Simulation summary

Compound & Space group & Case & experiment & Functional & Remark & Result \\
\hline
LiMgSb & P4/nmm & - & - & PET-OMat-S (machine-learned potential) & - & frequency of the lowest Γ-point optical mode (negative values denote imaginary frequencies) 47.70 cm^-1 \\
cubic SrTiO$_3$ & - & ε$_{biax}$ = +1.5% in the (001) plane & unstrained SrTiO3 (Pm-3m): electronic permittivity 6.1 (refractive index squared) & DFT (PBEsol) & - & frequency of the lowest Γ-point optical mode (negative values denote imaginary frequencies) -169.4 cm^-1; average electronic part of the relative permittivity 6.359 \\
MgIrAs$_2$ & R3m & under 3 GPa & - & DFT (PBE) & - & cell volume per atom 23.0 Å³/atom \\
ordered WS$_{1.25}$Se$_{0.75}$ & P3m1 & (0001) in-plane biaxial strain of -1.5%, no out-of-plane cell relaxation & - & DFT-LDA & - & electron effective mass 0.44 m0 \\
ordered Hg$_{0.5}$Zn$_{0.5}$Al$_3$ & P4/mmm & - & - & WC & - & density of states N(E) averaged over approximately E$_F$ ± 0.2 eV 0.362 states/eV per atom \\
MgZnSn2O6 & R3 & on the lattice of CdZnSn2O6 & - & DFT (PBE) & doubtful & hole effective mass m$_h$* harmonically averaged over directions 3.088 m0 \\
Na$_2$MnP$_2$O$_8$ & P4bm & - & - & PBE+U & - & lattice parameter a 8.258 Å; lattice constant c 5.024 Å \\
ordered In$_{0.25}$Ga$_{0.75}$Se$_{0.5}$S$_{0.5}$ & P3m1 & - & - & optB88-vdW & - & frequency of the lowest Γ-point optical mode (negative values denote imaginary frequencies) 16.35 cm^-1 \\
rhombohedral GeTe & - & ε$_{biax}$ = +0.8% in the (11$\bar{2}$0) plane & GeTe (R3m): hole mass 0.3 m_e (2e+20 carriers per cm³, density-of-states) & DFT (PBEsol) & - & hole effective mass m$_h$* harmonically averaged over directions 0.135 m0; ΔE vs. the undeformed cell 0.998 meV per atom; average in-plane stress (tensile positive) 0.747 GPa \\
CdIn$_2$SiO$_6$ & I4/m & - & - & DFT-LDA & - & formation energy per atom -1.80 eV/atom \\
ordered Sn$_{0.25}$Ge$_{0.75}$ & P$\bar{3}$m1 & - & - & r2SCAN meta-GGA & - & frequency of the lowest Γ-point optical mode (negative values denote imaginary frequencies) 40.33 cm^-1 \\
monoclinic InGaO$_3$ & - & ε$_{biax}$ = +1.6% in the (001) plane & unstrained InGaO3 (β-Ga2O3 type, C2/m): band gap 3.3 eV (approximate) & HSE06@PBE & - & calculated bandgap 3.14 eV \\
alpha-cristobalite SiO$_2$ & P4$_3$2$_1$2 & under 5 GPa & SiO2 (cristobalite, P41212) at ambient pressure: density 2.26 g/cm³ (X-ray density, phase in fly ash sintered at 1200 C, X-ray diffraction); SiO2 (α-cristobalite, P41212) at ambient pressure: a = 4.969, c = 6.926 Å (303 K) & DFT (PBEsol) & - & lattice parameter a 4.713 Å; lattice constant c 6.367 Å; density ρ 2.822 g cm⁻³; average nearest-neighbor distance 1.629 Å; minimum first-shell distance around Si 1.629 Å; largest Si–ligand distance in the first coordination shell 1.632 Å \\
Sc2Sb2SeS2Te3 & - & sheet & - & DFT-LDA & - & calculated bandgap 0.70 eV \\
Ni$_3$AgCu$_2$Sn$_2$ & Pmm2 & - & - & PET-OMat-S (machine-learned potential) & - & bulk modulus B$_0$ 125 GPa \\
wurtzite CuCl & P6$_3$mc & - & volume 21.25 Å³/atom (diffraction) & AM05 & - & cell volume per atom 19.2 Å³/atom \\
NaCrMn3O8 & P-1 & - & - & HSE06 hybrid DFT & - & net magnetization 0.00 μB/atom \\
Bi2MnFeO6 & R3 & - & - & DFT (PBEsol) & - & formation energy per atom -1.40 eV/atom \\
Hg$_6$ZnS$_7$ & I$\bar{4}$m2 & under 0.5 GPa & - & DFT-LDA & - & cell volume per atom 23.7 Å³/atom \\
ordered In$_{0.75}$Al$_{0.25}$Sb & Cm & ε$_{biax}$ = +3% in the (010) plane & - & DFT (PBEsol) & - & ΔE vs. the undeformed cell 15.24 meV per atom; average in-plane stress (tensile positive) 2.440 GPa \\
ordered PtPdSi$_{0.5}$Ge$_{1.5}$ & Pm & - & - & MACE-MPA-0 (machine-learned potential) & - & formation energy per atom -0.52 eV/atom \\
ordered Hf$_{0.25}$Zr$_{0.75}$Se$_2$ & Pmm2 & - & - & HSE06@PBE & doubtful: the step to a band edge, which was taken from another method's bands, may not hold here & calculated bandgap 1.23 eV \\
MgSc2O4 & I4/mmm & - & - & DFT (PBE) & - & hole effective mass m$_h$* harmonically averaged over directions 1.059 m0 \\
WNbO$_4$ & Cmmm & keeping the WTiO$_4$ lattice & - & DFT (PBE) & - & density of states N(E) averaged over approximately E$_F$ ± 0.2 eV 0.533 states/eV per atom \\